DFT results

Formula & Space group & Case & experiment & Functional & Remark & Result \\
\hline
Si1 Te3 & P4/mmm, #123 & - & - & LDA & - & formation enthalpy 0.18 eV atom⁻¹ \\
Bi1 Ca2 O6 Ru1 & C2/m, #12 & - & - & HSE06 & - & calculated band gap E_g 0.85 eV \\
Ag1 Au1 O2 & R-3m, #166 & - & - & r2SCAN & doubtful: the cell is unstable against strain in DFT & C11 -14.21 GPa; C12 278.2 GPa; C13 105.4 GPa; C33 229.9 GPa; C44 4.61 GPa \\
HfZrTi2V2Ru2 & P-4m2 & - & - & HSE06 & - & N(E) within ~0.4 eV of E_F 0.406 states/eV per atom; largest local spin magnetic moment μ_spin 2.536 Bohr magnetons \\
Cu2HfTe3 & C2/m & -3.6% uniaxial strain along [100] & Cu2HfTe3 (C2/m): a = 20.188, b = 4.054, c = 7.216 Å (crystal structure determination, on the paper's own axes) & HSE06 & - & lattice constant a 19.65 Å; lattice constant b 4.120 Å; c lattice constant 7.334 Å; density 7.755 g/cm³; mean distance to the closest neighbouring atom 2.621 Å; shortest Te nearest-neighbour distance 2.594 Å \\
Ag5 Eu4 Sr1 & P4/mmm, #123 & - & - & r2SCAN & - & lowest optical phonon frequency at Γ (imaginary shown as negative) 27.00 cm-1 \\
Fe8 Si1 & I4/mmm, #139 & spins ferromagnetic & - & PBEsol & - & N(E) within ~0.4 eV of E_F 1.380 states/eV per atom; spin polarization P close to the Fermi level 3.81 %; Hill shear modulus 149.4 GPa; polycrystalline Young's modulus (Hill) 355.9 GPa; C11 406.1 GPa; C12 57.62 GPa \\
As1 C2 Fe4 Se1 & P-6m2, #187 & - & - & GAM & doubtful: it relaxed to a cell whose proportions differ from the given one's by over 8% & net magnetic moment μ 0.75 μB per atom \\
B6 Rh21 Sn2 & Fm-3m, #225 & - & - & r2SCAN & - & volume per atom 12.6 Å³ per atom \\
Au3 La2 Pd2 & C2/m, #12 & -1.5% biaxial strain in the (010) plane & - & r2SCAN & - & N(E) within ~0.2 eV of E_F 0.414 states/eV per atom; strain energy 2.932 meV per atom; avg. in-plane stress (+ = tension) -1.479 GPa \\
C24H16S2 & P2_1/c, #14 & at 0.5 GPa & C24H16S2 (P21/c) at ambient pressure: volume = 10.14 Å³/atom (293 K, diffraction) & PET-MAD-S 1.6+D3(BJ) (machine-learned potential) & - & volume per atom 9.3 Å³ per atom \\
Mg3 Se2 Te3 Zn2 & Imm2, #44 & - & - & r2SCAN & doubtful & m_h* (harmonic average over directions) 0.431 mₑ \\
caesium manganese chloride & Pm-3m, #221 & - & CsMnCl3 (R3m): volume = 28.11 Å³/atom (diffraction) & PET-OMat-S (machine-learned potential) & - & volume per atom 27.4 Å³ per atom \\
CH7N7O4 & Pc & +2.4% biaxial strain in the (001) plane & - & rVV10 & doubtful & effective mass of electrons 7.68 mₑ \\
B4 Sc1 Zr1 & P6/mmm, #191 & - & - & LAK & - & N(E) within ~0.2 eV of E_F 0.223 states/eV per atom \\
Ga1 Li1 Pd1 Pt1 & P4mm, #99 & - & - & vdW-DF2 & - & volume per atom 15.6 Å³ per atom \\